We ran DFT (PBEsol) on Mo₄Si₁₀V [I4/mmm] (+1.6% strain applied along the [001] axis) and found that its mean atomic volume is 13.3 Å3/atom.
When Ir₁₁Ni [P6̄m2] (+2.4% uniaxial deformation along [11̄00], cell otherwise fixed) is calculated with DFT (PBE), the average nearest-neighbor distance ⟨dNN⟩ is 2.704 angstrom, the shortest Ir nearest-neighbour distance is 2.612 angstrom and the distance from Ir to its farthest first-shell neighbor is 2.785 angstrom.
We ran PET-MAD-S 1.6 (machine-learned potential) on FP₂RbW [P4/mmm] and found that its formation energy from the elements is -0.67 eV per atom.
We ran revTPSS on CGe₈Pb₃ [Pm] and found that its DOS near EF (about ±0.4 eV) is 0.318 states/eV per atom.
When alpha-Si₃Ta₅ [I4/mcm] ((110) biaxial strain, ε = -1%) is calculated with DFT (PBEsol), the mean atomic volume is 15.5 Å3/atom. In experiments on unstrained Si3Ta5 (I4/mcm), the volume is 15.44 Å³/atom (diffraction).
When B₃GaN₂P₂ [Pmm2] (P = 8 GPa) is calculated with optB86b-vdW, the electron band mass is 0.42 mₑ.
We ran PET-OMat-S (machine-learned potential) on ordered Zn₀.₅Cd₀.₅ [Fd3̄m] (remark: without LO-TO splitting) and found that its top zone-centre optical mode is 110 cm⁻¹.
When MnO₈Ru₃ [C2/m] ((001) in-plane biaxial strain of +3%, no out-of-plane cell relaxation) is calculated with DFT (PBE), the magnetic moment per atom is 0.16 Bohr magnetons per atom.
We ran DFT (PBE) on PbSSeTe₂Zn₃ [Cm] and found that its theoretical density is 5.656 g/cm3, its average nearest-neighbor distance ⟨dNN⟩ is 2.535 angstrom, its a-axis lattice constant is 9.517 angstrom, its lattice parameter b is 8.300 angstrom, its length of lattice vector c is 5.722 angstrom and its lattice angle β of the conventional cell is 91.26 degrees.
When Ag₉InSn₂ [P6̄m2] ((112̄0) biaxial strain, ε = -2.4%) is calculated with PET-OMat-S (machine-learned potential), the mean atomic volume is 19.7 Å3/atom.
When Cr₄MoN₅ [R3̄m] is calculated with DFT (PBE), the magnetic moment per atom is 1.04 Bohr magnetons per atom.
When HfSe₂ [P6₃/mmc] is calculated with PET-MAD-S 1.6 (machine-learned potential) (remark: doubtful: it includes the strain energy of another functional's geometry), the formation energy from the elements is -1.33 eV per atom.
When Nb2AsP [Pc] (+0.5% uniaxial strain along [010]) is calculated with CHGNet 0.3.0+D3(BJ) (machine-learned potential), the mean atomic volume is 16.4 Å3/atom.
When C₇Nb₆Ta [R3̄m] is calculated with PET-MAD-S 1.6 (machine-learned potential), the incompressibility is 225 GPa.
When TaMoC2 [P4/mmm] is calculated with AM05, the DOS near EF (about ±0.2 eV) is 0.442 states/eV per atom, the average Fermi velocity is 7.130 10⁵ m/s, the GH is 209.2 GPa, the polycrystalline Young's modulus (Hill) is 524.5 GPa, the c11 is 626.0 GPa and the c12 is 307.9 GPa.
We ran DFT (PBEsol) on GaN₃ScY [Cm] and found that its reciprocal of the direction-averaged inverse hole effective mass is 0.389 mₑ.
When BaSe3 [P-421m] (+3% uniaxial strain along [100], other dimensions held) is calculated with DFT (PBEsol) (remark: doubtful), the εs is 17.1.
When Al₂Si₂Sr [P3̄m1] ((0001) biaxial strain, ε = -1.5%) is calculated with DFT (PBE), the mean atomic volume is 22.3 Å3/atom.
When HfO₆Pb₂Ti [Pmm2] ((001) in-plane biaxial strain of -3%, no out-of-plane cell relaxation) is calculated with DFT-LDA, the computed minimum direct band gap is 2.167 eV.
We ran DFT (PBEsol) on Na₂NbO₆Ta [Pmm2] and found that its theoretical density is 5.600 g/cm3, its average nearest-neighbor distance ⟨dNN⟩ is 2.063 angstrom, its a-axis lattice constant is 3.933 angstrom, its lattice parameter b is 7.866 angstrom, its length of lattice vector c is 3.986 angstrom and its mean bond length between the Na site and its 12 nearest neighbours is 2.801 angstrom.
We ran DFT (r2SCAN) on Li5VO4F [Cm] and found that its computed Eg sampled on the k-grid (possibly larger than the full-zone gap, set to 0 when less than 0.1 eV) is 0.86 eV.
We ran DFT (PBEsol) on C₅Si [P3m1] ((0001) biaxial strain, ε = +0.75%) and found that its mean atomic volume is 7.3 Å3/atom.
When AuBr₂Na [R3̄m] is calculated with DFT (PBEsol), the computed minimum direct band gap is 0.818 eV.
We ran PET-MAD-S 1.6 (machine-learned potential) on ordered Ge₀.₅Si₀.₅C [P6₃mc] (lattice parameters set to SnSiC₂ values) and found that its c44 is 122.3 GPa.
We ran CHGNet 0.3.0 (machine-learned potential) on ordered Mg₀.₂Zn₀.₈S [R3m] (-3.6% strain applied along the [112̄0] axis) and found that its total energy per atom referenced to zero strain is 4.871 meV/atom and its tension-positive uniaxial stress is -1.971 GPa.
When CdO₃V [Cmcm] is calculated with MACE-MPA-0 (machine-learned potential), the incompressibility is 85 GPa.
We ran MACE-MPA-0 (machine-learned potential) on Ge₂Si [Pmn2₁] (-3% strain applied along the [001] axis) and found that its total energy per atom referenced to zero strain is 4.882 meV/atom and its tension-positive uniaxial stress is -2.259 GPa.
We ran LAK on PdPtPI [P3m1] (on the lattice of PdPtAsI) (remark: doubtful) and found that its average Fermi velocity is 3.313 10⁵ m/s.
When SrCaAsI [Pmm2] (-0.5% biaxial strain in the (001) plane) is calculated with LAK, the electron band mass is 0.32 mₑ.
When SrMgH4 [Cmc21] (at 2 GPa) is calculated with PBE+D3(BJ), the computed band-gap energy is 2.63 eV.
When AlBN₂ [C2/m] is calculated with hybrid DFT (HSE06), the computed band-gap energy is 4.13 eV.
When As₂B₄InN₃ [Cm] is calculated with r2SCAN+rVV10, the reciprocal of the direction-averaged inverse hole effective mass is 0.525 mₑ.